Calculated properties

PBE run on C15 ZrCo₂ in #227 finished: Zr spin moment = 0.07 μB, Co spin moment = 0.30 μB
revPBE run on PbCrO4 in P21/c (remark: it relaxed far from the starting structure) finished: cell length a = 7.065 Å, lattice parameter b = 8.290 Å, length of lattice vector c = 8.802 Å, β angle = 126.76 deg; vs measured: b = 7.438 Å (single crystal, single-crystal X-ray diffraction, on the paper's own axes)